According to r²SCAN, EuCu4Sn2 (I4/mcm) has an average volume per atom of 18 Å3/atom. At the GGA-PBEsol level, Ti4CdSb (P-6m2) shows an average volume per atom of 17 Å3/atom. Experiment gives Cr3Si (Pm-3n) a volume of 11.81 Å³/atom (diffraction). At the MACE-MPA-0 (machine-learned potential) level, Cr3Si (trichromium silicide) (Pm-3n) shows an average volume per atom of 11 Å3/atom. At the EAM (force field) level, TiTa2Mo (Pm-3m) shows an average volume per atom of 17 Å3/atom. At the r²SCAN level, Ta3Nb2Ni (Cmmm) shows an average volume per atom of 17 Å3/atom. Experimentally, BaMg2 (P63/mmc) has a volume of 34.04 Å³/atom (293 K, diffraction). At the PET-MAD-S 1.6 (machine-learned potential) level, BaMg2 (C2/c) shows an average volume per atom of 36 Å3/atom. At the r²SCAN level, CoPd2Ge4 (C2/m) shows an average volume per atom of 16 Å3/atom. At the SevenNet-l3i5+D3(BJ) (machine-learned potential) level, SnAu2F8 (P-1) shows an average volume per atom of 16 Å3/atom.